Calculated properties

[PBE0@PBE] trigonal W₃MoSe₅Te₃ (P3m1, No. 156) (remark: doubtful: the step to a band edge, which was taken from another method's bands, may not hold here): calculated E_g = 1.48 eV
[r²SCAN] MnNiTi2O6 (R3) (remark: not the ground state): calculated E_g = 1.17 eV
[AM05] Ba6In2NF (Fm-3m), -3.6% uniaxial strain along [001]: calculated E_g = 0.00 eV
[GGA-PBEsol] TiTa2Nb2Ru5 (P4/mmm): calculated E_g = 0.00 eV
[GGA-PBE] Ni2In-type MnNiGe, biaxial ε_∥ = -3%, (0001) plane: calculated E_g = 0.00 eV
[PBE0] rhombohedral InAlSe₃ (indium aluminum selenide) (R3c, No. 161) (remark: doubtful: the step to a band edge, which was taken from another method's bands, may not hold here): calculated E_g = 1.43 eV
[PW91] tetragonal intermetallic FeCo₂Pd (P4mm, No. 99), +3.6% (110) biaxial strain, out-of-plane dimension fixed: calculated E_g = 0.00 eV
[PBE0@PBE] rhombohedral GaAlN₂ (gallium aluminum nitride) (R-3m, No. 166), +2% (0001) biaxial strain, out-of-plane dimension fixed: calculated E_g = 3.93 eV
[GW (G₀W₀@PBE)] LiNbO3-type ZnGeO3 (R3c), +2% biaxial strain in the (0001) plane: calculated E_g = 3.14 eV
[PBE+D3(BJ)] rhombohedral MgAl₂As₂ (magnesium aluminum arsenide) (R-3m, No. 166): calculated E_g = 0.00 eV
[HSE06@PBE] hexagonal GaBN₂ (P-62m, No. 189): calculated E_g = 3.55 eV
[SCAN] Fe4GeSi3 (R3), +2% biaxial strain in the (0001) plane: calculated E_g = 0.36 eV
[HSEsol] tetragonal ScTaO₄ (scandium tantalum oxide) (P-4m2, No. 115), under 6 GPa pressure: calculated E_g = 3.99 eV
[GW (G₀W₀@PBE)] zincblende GaN (F-43m, No. 216), +1.5% uniaxial deformation along [111]: calculated E_g = 2.45 eV [measured: unstrained GaN (cubic, F-43m): band gap 3.3 eV]
[HSE] orthorhombic Sn₆SSe₅ (Amm2, No. 38), biaxial ε_∥ = -3%, (001) plane: calculated E_g = 0.00 eV
[GGA-PBE] wurtzite GaP (P63mc), -1.5% biaxial strain in the (0001) plane: calculated E_g = 1.37 eV [measured: GaP (P63mc): band gap 2.19 eV (nanostructure, film, 10 K, photoluminescence excitation)]
[HSE03] hexagonal GeSiC₂ (P-6m2, No. 187): calculated E_g = 0.65 eV
[HSE] hexagonal AlBSb₂ (P-6m2, No. 187): calculated E_g = 0.00 eV
[HSE] cubic perovskite SrTiO₃, +3% [001] uniaxial strain, lateral dimensions fixed: calculated E_g = 3.13 eV [measured: unstrained SrTiO3 (Pm-3m): band gap 3.2 eV (bulk)]
[PBEsol0] antiperovskite Ca₃PbO (Pm-3m, No. 221), +1% uniaxial deformation along [110]: calculated E_g = 0.34 eV
[GGA-PBEsol] tetragonal HfWO₅ (hafnium tungsten oxide) (I4mm, No. 107), under 12 GPa pressure: calculated E_g = 1.80 eV
[HSE06@PBE] monoclinic Cd₃ZnS₄ (cadmium zinc sulfide) (Cm, No. 8), +2.4% [100] uniaxial strain, lateral dimensions fixed: calculated E_g = 2.10 eV
[PBE+D3(BJ)] trigonal TiSSe (P3m1, No. 156), lattice parameters set to ZrSSe values: calculated E_g = 0.22 eV
[PBEsol0] cubic CsPbI₃: calculated E_g = 2.48 eV